Formula & Space group & System & Functional & Result & measured \\
\hline
Ba2LaRuO6 & R-3 & - & hybrid DFT (HSE06) & largest spin moment on one atom 2.196 μB & Ba2LaRuO6 (P-1): ordered moment 1.96 μB (powder, for Ru, neutron diffraction) \\
CrMn$_{3}$ & Pm$\bar{3}$m, cubic & - & DFT-PBEsol & formation energy 0.1 eV per atom & - \\
Pt$_{3}$PdGe$_{4}$ & Pm, monoclinic & on the lattice of Pt3NiGe4 & DFT (LDA) & density of states within about 0.2 eV of the Fermi level 0.260 states/eV per atom & - \\
MnNiGa & P6$_{3}$/mmc, hexagonal & - & DFT (LDA) & net magnetic moment 1.0 μB per atom & - \\